Calculated properties

Crystal; Symmetry; System; Functional; Remark; Result; lab value
Ti2CuAl intermetallic; I4/mmm; -; PET-OMat-S (machine-learned potential); -; "single-crystal elastic constant C44 94.32 GPa; isotropic Poisson ratio (VRH) 0.356; polycrystalline longitudinal sound velocity 5.797 km s⁻¹; polycrystalline shear wave velocity 2.739 km s⁻¹; Debye characteristic temperature from elastic data 370.3 K"; -
tetragonal lithium indium oxide; -; -; PET-OMAD-S (machine-learned potential); -; "single-crystal elastic constant C44 74.20 GPa; isotropic Poisson ratio (VRH) 0.260; polycrystalline longitudinal sound velocity 5.873 km s⁻¹; polycrystalline shear wave velocity 3.343 km s⁻¹; Debye characteristic temperature from elastic data 498.3 K"; -
In; I4/mmm; -; PET-OMAD-S (machine-learned potential); doubtful: it relaxed to a cell whose proportions differ from the given one's by over 8%; "single-crystal elastic constant C44 13.24 GPa; isotropic Poisson ratio (VRH) 0.436; polycrystalline longitudinal sound velocity 2.574 km s⁻¹; polycrystalline shear wave velocity 0.865 km s⁻¹; Debye characteristic temperature from elastic data 99.43 K"; C44 6.55 GPa (single crystal, 293 K), Poisson's ratio 0.45 (298 K), longitudinal speed of sound 2.6 km/s (solid, probably near melting point), transverse speed of sound 0.71 km/s (A6 (tetragonal)), Debye temperature 108 K (compiled low-temperature limit)
stannite-type CZGS; -; -; PET-OMAD-S (machine-learned potential); -; "single-crystal elastic constant C44 46.99 GPa; isotropic Poisson ratio (VRH) 0.324; polycrystalline longitudinal sound velocity 5.298 km s⁻¹; polycrystalline shear wave velocity 2.703 km s⁻¹; Debye characteristic temperature from elastic data 343.0 K"; Debye temperature 340 K (polycrystal, from elastic constants, from ultrasonic pulse-echo speeds of sound)
Al2BSb3; P3m1; -; PET-OMAD-S (machine-learned potential); -; "single-crystal elastic constant C44 25.96 GPa; isotropic Poisson ratio (VRH) 0.285; empirically predicted hardness HV 4.544 GPa; polycrystalline longitudinal sound velocity 4.606 km s⁻¹; polycrystalline shear wave velocity 2.524 km s⁻¹; Debye characteristic temperature from elastic data 285.8 K"; -
TiRu2Ga intermetallic; P4/mmm; -; PET-OMat-S (machine-learned potential); -; "single-crystal elastic constant C44 92.69 GPa; isotropic Poisson ratio (VRH) 0.307; polycrystalline longitudinal sound velocity 5.851 km s⁻¹; polycrystalline shear wave velocity 3.086 km s⁻¹; Debye characteristic temperature from elastic data 424.4 K"; -
BaAlGeH; P3m1; -; PET-OMAD-S (machine-learned potential); -; "single-crystal elastic constant C44 39.45 GPa; isotropic Poisson ratio (VRH) 0.198; polycrystalline longitudinal sound velocity 4.449 km s⁻¹; polycrystalline shear wave velocity 2.729 km s⁻¹; Debye characteristic temperature from elastic data 326.4 K"; -
rhombohedral germanium monotelluride; -; at 4.5 GPa; DFT (PBEsol); -; "single-crystal elastic constant C44 73.57 GPa; isotropic Poisson ratio (VRH) 0.214; polycrystalline longitudinal sound velocity 4.384 km s⁻¹; polycrystalline shear wave velocity 2.643 km s⁻¹; Debye characteristic temperature from elastic data 300.9 K"; "GeTe (R3m) at ambient pressure: longitudinal speed of sound 3.3 km/s (polycrystal, resonant ultrasound spectroscopy); GeTe (rhombohedral, R3m) at ambient pressure: Poisson's ratio 0.25 (ceramic, 300 K, derived from ultrasonic sound velocities), transverse speed of sound 1.959 km/s (ceramic, 300 K, ultrasonic flaw detector); GeTe (trigonal, distorted NaCl, R3m) at ambient pressure: Debye temperature 205 K (calorimetric, 3-D Debye fit to heat capacity, 50 K to room temperature)"